PBEsol run on TiN [Fm-3m], on the lattice of ZrN finished: N(E) within ~0.2 eV of E_F = 0.593 states/eV per atom, ⟨v_F⟩ = 5.427 10⁵ m/s
CHGNet 0.3.0 (machine-learned potential) run on half-Heusler NiMnSb [F-43m] finished: B_0 = 89 GPa
PBEsol run on hexagonal-diamond Ge, -2.25% uniaxial strain along [11-20] finished: wavenumber of the lowest-lying optical phonon at the Brillouin zone centre (negative if imaginary) = 45.92 cm-1
LDA run on InBNP [P3m1] finished: V/N = 15.7 Å^3/atom
PBEsol run on Fe3Pt2Ni3 [Pmmm], +1.5% shear strain between [100] and [010] finished: N(E) within ~0.2 eV of E_F = 0.671 states/eV per atom, spin polarisation near the Fermi level = -47.01 %, largest local magnetic moment (spin contribution) = 3.030 Bohr magnetons
PBEsol run on K3NaW2O6 [P-3] finished: formation energy from the elements = -1.77 eV atom⁻¹
PBEsol run on CoMnO3 [R-3], -1.6% biaxial strain in the (0001) plane (remark: not the ground state) finished: magnetic moment = 1.15 μ_B/atom; vs experimental value: unstrained CoMnO3 (ilmenite, R-3): saturation moment per atom 0.144 μB (extrapolated to 0 K and infinite field)
optB86b-vdW run on V₆SnGe (vanadium tin germanide) [P6̄m2, hexagonal] finished: N(E) within ~0.2 eV of E_F = 1.244 states/eV per atom
PBE run on Hf₂Se₃Te [P3̄m1, trigonal] finished: N(E) within ~0.4 eV of E_F = 0.157 states/eV per atom
HSE06@PBE run on Si₂CO₆ [C2, monoclinic], +2.4% uniaxial strain along [010], other dimensions held finished: calculated band gap = 8.28 eV
PBEsol run on Mn-Fe compound Mn₃Fe₅ [Cmm2, orthorhombic], at 6 GPa finished: N(E) within ~0.2 eV of E_F = 1.298 states/eV per atom, spin polarisation near the Fermi level = 41.48 %, largest local magnetic moment (spin contribution) = 2.105 Bohr magnetons
r²SCAN run on Al-Cu compound AlCu [P4/mmm, tetragonal], +1.5% biaxial strain in the (001) plane finished: V/N = 13.2 Å^3/atom; vs experimental value: unstrained AlCu (C2/m): volume 14.03 Å³/atom (diffraction)
LDA run on MnFeAlAs (manganese iron aluminum arsenide) [P2₁, monoclinic], -1% uniaxial strain along [100] finished: magnetic moment = 0.71 μ_B/atom
MACE-MPA-0 (machine-learned potential) run on Al-Mo compound AlMo [Cmmm, orthorhombic], on the lattice of TiMo (remark: without LO-TO splitting) finished: highest phonon wavenumber at q = 0 (without LO–TO splitting) = 273 cm-1
PBE run on Ru₂Ge₃ (ruthenium germanide) [P4̄c2, tetragonal] finished: V/N = 15.9 Å^3/atom; vs experimental value: volume 14.76 Å³/atom (diffraction)
SevenNet-l3i5 (machine-learned potential) run on GdAlO₃ (gadolinium aluminum oxide) [C2/m, monoclinic] finished: V/N = 12.4 Å^3/atom; vs experimental value: GdAlO3 (Pnma): volume 10.38 Å³/atom (295 K, diffraction)
GLLB-SC run on WMoTe₄ (tungsten molybdenum telluride) [P6̄m2, hexagonal] finished: effective mass of electrons = 0.42 m0
PBE run on K2Mn2O3 [P21/c], -1.5% biaxial strain in the (100) plane finished: magnetic moment = 1.43 μ_B/atom
PBE run on MgCdZn₄O₆ (magnesium cadmium zinc oxide) [P2/m, monoclinic] finished: V/N = 10.7 Å^3/atom
PW91 run on TiSnF₈ (titanium tin fluoride), 2D sheet finished: calculated band gap = 3.94 eV
LDA run on Ti [Fm3̄m, cubic] finished: V/N = 16.1 Å^3/atom; vs experimental value: Ti (P63/mmc): volume 17.64 Å³/atom (diffraction)
rev-vdW-DF2 run on Ni₂PBr [P6̄m2, hexagonal] finished: V/N = 18.4 Å^3/atom
PBE run on ScAl₃O₆ (scandium aluminum oxide) [Cm, monoclinic] finished: orientationally averaged effective hole mass (harmonic average) = 2.442 m0
r2SCAN+rVV10 run on Sn₃SSe₅ [P3m1, trigonal] finished: calculated lowest direct band-gap energy E_dir = 1.078 eV; vs experimental value: Sn3SSe5 (alloy, P-3m1): optical gap 1.41 eV (300 K, piezoreflectance)
PET-OMat-S (machine-learned potential) run on HfSi₂ (hafnium silicide) [P6₄22, hexagonal] finished: isotropic shear modulus μ (Hill approximation) = 77.74 GPa, Young's modulus (Voigt–Reuss–Hill average) = 194.7 GPa, elastic constant C11 = 241.8 GPa, elastic constant C12 = 68.34 GPa, elastic constant C13 = 71.65 GPa, elastic constant C33 = 274.7 GPa
revTPSS run on C, 2D sheet, -1% biaxial strain in its plane finished: energy relative to the unstrained structure = 7.219 meV per atom, mean in-plane stress (σ_xx + σ_yy)/2 (negative in compression) = -4.378 N/m
MACE-MPA-0 (machine-learned potential) run on LuScO₃ (lutetium scandium oxide) [R3m, rhombohedral] (remark: without LO-TO splitting) finished: highest phonon wavenumber at q = 0 (without LO–TO splitting) = 566 cm-1
PBE run on CuInO₂ (copper indium oxide) [R3̄m, rhombohedral], at 20 GPa (remark: doubtful) finished: N(E) within ~0.2 eV of E_F = 0.260 states/eV per atom
LDA run on Ru₄GeSi₃ [R3, rhombohedral] (remark: doubtful: it includes the strain energy of another functional's geometry) finished: formation energy from the elements = -0.56 eV atom⁻¹
PBE+D3(BJ) run on WMo3S8 [Pmm2], -2.4% biaxial strain in the (010) plane finished: orientationally averaged effective hole mass (harmonic average) = 0.820 m0, energy relative to the unstrained structure = 19.68 meV per atom, direction-averaged in-plane stress σ_ip (positive for tension) = -7.624 GPa
PBE run on SnSiC₂ [P3m1, trigonal] (remark: doubtful: it includes the strain energy of another functional's geometry) finished: formation energy from the elements = 0.42 eV atom⁻¹
WC run on ZrGe₂N₄ [R3m, rhombohedral], +3% uniaxial strain along [0001] (remark: doubtful) finished: orientationally averaged effective hole mass (harmonic average) = 0.328 m0